r²SCAN predicts that monoclinic N4NpPaZr2 (P2/m) has a cell volume per atom of 13.5 Å3/atom.

r²SCAN+rVV10 predicts that monoclinic BrI2Nd (C2/m) has a cell volume per atom of 43.5 Å3/atom.

In experiments on Na6Ge2Se7 (C2/c), the volume is 26.40 Å³/atom (293 K, diffraction). r²SCAN+rVV10 predicts that Na6Ge2Se7 (C2/c) has a cell volume per atom of 25.8 Å3/atom.

r²SCAN predicts that tetragonal Ni2RhSb (P4/mmm) has a cell volume per atom of 13.5 Å3/atom.